Calculated properties

When Nb₂Cs₂O₃N₂ (C2/m, no. 12) is calculated with r2SCAN meta-GGA, the theoretical density is 5.05 g cm⁻³, the decomposition energy ΔEd (compound minus competing phases) is 11 meV atom⁻¹ and the cohesive energy is 5.55 eV per atom.
When beryllium manganese chloride (BeMnCl₄) (I4̄, no. 82) (element: Mn) is calculated with PBEsol+U+V, the mean U_LR is 4.98 eV, the mean linear-response V (metal–ligand) is 0.12 eV and the d character of the VBM (PBEsol+U+V) is 8 %.
We ran GGA-PBE on GeSi₂O₆ (C2, no. 5) and found that its net magnetization is 0.00 Bohr magnetons per atom.
When cesium silver chromium fluoride (CsAgCrF₆) (Imma, no. 74) is calculated with r2SCAN+rVV10, the theoretical density is 4.73 g cm⁻³, the decomposition energy ΔEd (compound minus competing phases) is 5 meV atom⁻¹, the cohesive energy is 4.04 eV per atom and the D(EF) is 0.65 per eV per atom.
When Ti₂CuAg intermetallic (Pmma, no. 51) is calculated with optB86b-vdW, the formation energy per atom is -0.05 eV per atom.
We ran GGA-PBE on 2-manganese tetraphosphide and found that its net magnetization is 0.00 Bohr magnetons per atom.
When BaHf(BO3)2 (R-3) is calculated with r2SCAN meta-GGA, the bulk modulus is 100 GPa.
When cesium thallium fluoride (CsTl₄F₅) (C2/m, no. 12) is calculated with r2SCAN meta-GGA, the volume per atom is 25.5 Å³/atom.
We ran r2SCAN+rVV10 on Co₂O₂(SO₄)·3H₂O (P1̄, no. 2) and found that its formation energy per atom is -1.21 eV per atom.
We ran r2SCAN+rVV10 on rubidium gold sulfide (RbAuS₃) (C2/c, no. 15) and found that its bulk modulus is 18 GPa.
As measured, FeBr2 (P-3m1) has an ordered moment of 4.2 μB (for Fe, 4.2 K) and a saturation moment per atom of 1.416 μB (in a saturating field, 4.2 K, magnetization above the metamagnetic transition at 3.15 T). When ferrous bromide (C2/m, no. 12) is calculated with r2SCAN+U+rVV10, the maximum atomic magnetic moment μ_max is 3.64 Bohr magnetons, the magnetic polarization J is 0.00 T and the ferromagnetic stabilization energy relative to the lowest competing magnetic order is -1 meV per magnetic atom.
When YbPtP (P-6m2) is calculated with r2SCAN meta-GGA, the formation energy per atom is -1.36 eV per atom.